Simulation summary

AsOF (space group P21), neutral As vacancy, 36-atom cell
functional: r2SCAN+D3(BJ)
computed largest eigenvalue gap in the neighborhood of the Fermi level: 2.642 eV
computed E<sub>LUMO</sub> − E<sub>HOMO</sub>: 0.740 eV

rubidium hydrogen selenate (space group P1, triclinic)
functional: DD-PBE0
computed largest eigenvalue gap in the neighborhood of the Fermi level: 8.845 eV
computed E<sub>LUMO</sub> − E<sub>HOMO</sub>: 8.845 eV

Cs<sub>2</sub>Sr<sub>2</sub>AsBi (space group P4mm, tetragonal), neutral As<sub>i</sub>, 24-atom host supercell
functional: GW (G0W0 from r2SCAN)
computed largest eigenvalue gap in the neighborhood of the Fermi level: 0.843 eV
computed E<sub>LUMO</sub> − E<sub>HOMO</sub>: 0.843 eV

Sc<sub>3</sub>PdAg<sub>3</sub>O<sub>8</sub> (scandium palladium silver oxide) (space group C2/m, monoclinic), neutral V<sub>O</sub> (next to 1 Ag, 1 Pd and 2 Sc), 30-atom host supercell
functional: evGW0@r2SCAN
computed largest eigenvalue gap in the neighborhood of the Fermi level: 2.368 eV
computed E<sub>LUMO</sub> − E<sub>HOMO</sub>: 2.368 eV

ZrRuIrAl intermetallic (space group F-43m, cubic)
functional: revM11
computed largest eigenvalue gap in the neighborhood of the Fermi level: 4.858 eV
computed E<sub>LUMO</sub> − E<sub>HOMO</sub>: 4.858 eV

cinnabar-type mercury selenide
functional: HSE06 hybrid DFT
computed largest eigenvalue gap in the neighborhood of the Fermi level: 1.478 eV
computed E<sub>LUMO</sub> − E<sub>HOMO</sub>: 1.478 eV
expt.: HgSe (F-43m): band gap = 0.0 eV (zero-gap material)

B<sub>5</sub>P<sub>2</sub>As<sub>2</sub>Sb (space group R3m, rhombohedral)
functional: HSE06 hybrid DFT
computed largest eigenvalue gap in the neighborhood of the Fermi level: 0.947 eV
computed E<sub>LUMO</sub> − E<sub>HOMO</sub>: 0.947 eV

MgZn<sub>5</sub>O<sub>6</sub> (magnesium zinc oxide) (space group P-4m2, tetragonal), neutral O<sub>i</sub>, 48-atom host supercell
functional: r2SCANh
computed largest eigenvalue gap in the neighborhood of the Fermi level: 2.468 eV
computed E<sub>LUMO</sub> − E<sub>HOMO</sub>: 2.468 eV

fergusonite yttrium niobate
functional: SCAN0
computed largest eigenvalue gap in the neighborhood of the Fermi level: 6.325 eV
computed E<sub>LUMO</sub> − E<sub>HOMO</sub>: 6.325 eV
expt.: band gap = 4.4 eV (transmittance)

Y<sub>2</sub>MnSnO<sub>6</sub> (yttrium manganese tin oxide) (space group R3, rhombohedral), Bi<sub>Y</sub> (site 2 of 2), 1 in every 8 substituted
functional: DD-RSH-CAM
computed largest eigenvalue gap in the neighborhood of the Fermi level: 4.888 eV
computed E<sub>LUMO</sub> − E<sub>HOMO</sub>: 4.888 eV
total spin moment per cell: 20 Bohr magnetons
largest atomic spin magnetic moment: 4.485 Bohr magnetons

Cu10In5B5As2S18 (space group P1), far pair
functional: HSE06 hybrid DFT
computed largest eigenvalue gap in the neighborhood of the Fermi level: 1.793 eV
computed E<sub>LUMO</sub> − E<sub>HOMO</sub>: 0.039 eV

Ga<sub>7</sub>Te<sub>10</sub> (gallium telluride) (space group R32, rhombohedral), Pd<sub>Te</sub> (site 5 of 5), 1 in every 20 substituted
functional: RS-DDH
computed largest eigenvalue gap in the neighborhood of the Fermi level: 1.162 eV
computed E<sub>LUMO</sub> − E<sub>HOMO</sub>: 1.162 eV